{"formula": "monoclinic HgCdSr4As4", "sg": "Cm, #8", "case": "-0.5% (001) biaxial strain", "xc": "DFT-PBEsol", "remark": "without LO-TO splitting", "highest optical phonon frequency at Γ [cm^-1]": 185}
{"formula": "tetragonal PdPtCo2Si2", "sg": "P4mm, #99", "case": "+1.5% uniaxial deformation along [110]", "xc": "PET-OMat-S (machine-learned potential)", "remark": "without LO-TO splitting", "highest optical phonon frequency at Γ [cm^-1]": 420}
{"formula": "α-selenium dioxide", "case": "(001)-plane biaxial strain: -3%, cell clamped out of plane", "xc": "r²SCAN+D3(BJ)", "remark": "without LO-TO splitting", "highest optical phonon frequency at Γ [cm^-1]": 945}
{"formula": "BeTe", "sg": "F-43m", "case": "-1.5% uniaxial strain along [110]", "xc": "GFN1-xTB (tight binding)", "remark": "without LO-TO splitting", "highest optical phonon frequency at Γ [cm^-1]": 638, "measured": "BeTe (F-43m): highest zone-centre phonon = 461 cm⁻¹ (film, Raman scattering)"}
{"formula": "orthorhombic Zn2SnMgO4", "sg": "Pmm2, #25", "xc": "r²SCAN+rVV10", "remark": "without LO-TO splitting", "highest optical phonon frequency at Γ [cm^-1]": 601}
{"formula": "tetragonal InAgAuCu", "sg": "I-4m2, #119", "case": "constrained to the PdAuAgIn lattice", "xc": "MACE-MPA-0 (machine-learned potential)", "remark": "without LO-TO splitting", "highest optical phonon frequency at Γ [cm^-1]": 134}
{"formula": "trigonal WNbS2Te2", "sg": "P3m1, #156", "xc": "rev-vdW-DF2", "remark": "without LO-TO splitting", "highest optical phonon frequency at Γ [cm^-1]": 368}
{"formula": "monoclinic RhTa5", "sg": "C2/m, #12", "xc": "DFT-HSE06", "remark": "without LO-TO splitting", "highest optical phonon frequency at Γ [cm^-1]": 194}